When LiPtAsO5 (space group P-1) is calculated with r²SCAN, the atomic volume is 11.1 Å³/atom.
When BaMgTe2O6 (space group Cmcm) is calculated with r²SCAN, the atomic volume is 16.0 Å³/atom.
We ran r²SCAN on GeMoN4 (space group R3m) and found that its atomic volume is 9.3 Å³/atom.
We ran r²SCAN on CuNi8F24 (space group P1) and found that its atomic volume is 11.1 Å³/atom.
When PtAg3 (space group Pm-3m) is calculated with r²SCAN, the atomic volume is 16.6 Å³/atom.
When K2ZnV2O7 (space group P42/mnm) is calculated with r2SCAN+U, the atomic volume is 16.5 Å³/atom.
We ran r²SCAN on LuPO4 (space group P6222) and found that its atomic volume is 13.7 Å³/atom. Experiment gives LuPO4 (I41/amd) a volume of 11.45 Å³/atom (diffraction).
When Ti5O9 (space group P1) is calculated with r2SCAN+U, the atomic volume is 10.7 Å³/atom. As measured, it has a volume of 10.55 Å³/atom (diffraction).